PET-OMat-S (machine-learned potential) predicts that CdSiN2 (R3m) (at the lattice parameters of ZnSiN2) has a lowest optical phonon at the zone centre (negative if imaginary) of 44.93 cm⁻¹. GGA-PBEsol gives Ga3AlP4 (P3m1) (+1% uniaxial strain along [0001]) a hole mass (harmonic mean over directions) of 0.281 m_e, an energy relative to the unstrained cell of 1.007 meV/atom and a uniaxial stress, positive in tension of 1.698 GPa. GGA-PBEsol predicts that ordered Sn0.125Ge0.25Si0.625 (P3m1) has a volume of 22.2 Å³/atom. HSE06@PBE predicts that Mg3S2Se (P-3m1) ((11-20) plane strained biaxially by -2%) has a calculated band gap of 2.93 eV. DFT-LDA gives copper gallium oxide (CuGaO2) (P-6m2) a formation energy of -1.10 eV/atom. PET-OMAD-S (machine-learned potential) predicts that ordered Sr1.5Ca1.5AuZn0.5Hg0.5 (Amm2) ((001) plane strained biaxially by -1.2%) has an energy relative to the unstrained cell of 1.361 meV/atom and a mean in-plane stress, positive in tension of -0.628 GPa. HSE06@PBE predicts that ordered K0.5Li0.5HTe (Pm) (under uniaxial strain of -1.6% in the [001] direction) has a calculated band gap of 3.09 eV. PBEsol+D3(BJ) gives In7P4As3 (Cm) ((001) plane strained biaxially by +2.4%, remaining dimensions unchanged) an energy relative to the unstrained cell of 14.11 meV/atom and a mean in-plane stress, positive in tension of 3.401 GPa. When SiC (F-43m) is measured, the smallest direct gap is 6.0 eV (3C, 298 K). PBEsol0 gives beta-silicon carbide a calculated smallest direct gap of 6.463 eV. rev-vdW-DF2 predicts that Li2Mn3F8 (R-3m) has a magnetic moment of 1.15 μB/atom. GGA-PBE gives Ga2Pt2TiSr (Imm2) (pressure: 2 GPa) a density of states within about 0.2 eV of the Fermi level of 0.699 states/eV per atom. r²SCAN+D3(BJ) predicts that ordered Sb2Te0.5Se0.5 (P-3m1) (at the lattice parameters of Bi4TeSe) has a calculated band gap of 0.00 eV. As measured, Ga2O3 (C2/m) has a volume of 10.44 Å³/atom (273 K, diffraction). GGA-PBE gives β-gallium oxide a volume of 11.0 Å³/atom. MEAM (force field) predicts that MnFe2Ni3 (P4/mmm) (-0.8% biaxial strain in the (001) plane) has a volume of 11.4 Å³/atom. r²SCAN predicts that SnCr2O6 (Aea2) has a calculated gap between filled and empty bands at the mesh's k-points, which can be wider than the band gap (0 if under 0.1 eV) of 0.40 eV. AM05 predicts that zirconium nitride (ZrN) (Fm-3m) (pressure: 9 GPa) has a density of states at the Fermi level of 0.315 states/eV per atom and a mean Fermi velocity of 10.75 10⁵ m/s. r²SCAN+D3(BJ) predicts that Sn3S4Se2 (Cm) ((001) plane strained biaxially by -1.5%) has a calculated band gap of 1.23 eV. PET-OMat-S (machine-learned potential) gives ordered In0.75Al0.25P0.5As0.5 (Amm2) (Amm2 site ordering, fraction of unlike pairs = 42%) an energy relative to the Pmm2 order of 6.266 meV/atom. MACE-MPA-0 (machine-learned potential) predicts that SnHfCd4O8 (P2/m) ((010) plane strained biaxially by +1%) has an energy relative to the unstrained cell of 2.089 meV/atom and a mean in-plane stress, positive in tension of 2.481 GPa. PET-OMat-S (machine-learned potential) predicts that NiAg2GeO4 (Pmm2) ((001) plane strained biaxially by +2%) (remark: doubtful: it relaxed to a cell whose proportions differ from the given one's by over 8%) has a volume of 12.1 Å³/atom. MACE-MPA-0 (machine-learned potential) gives PbAg4SrO4 (C2) ((010) plane strained biaxially by -1.5%) a volume of 18.8 Å³/atom. r²SCAN gives Ni2Co (P-3m1) (under +4.5% shear between [1-100] and [0001]) a mean distance to the nearest neighbour of 2.440 Å, a shortest distance from Ni to its first shell of neighbours of 2.440 Å and a longest distance from Ni to its first shell of neighbours of 2.526 Å. GGA-PBE predicts that Mn17La2C2 (C2/m) has a magnetic moment of 0.25 μB/atom. SCAN predicts that NiPdCoSi6 (Imm2) has a density of states within about 0.2 eV of the Fermi level of 0.143 states/eV per atom.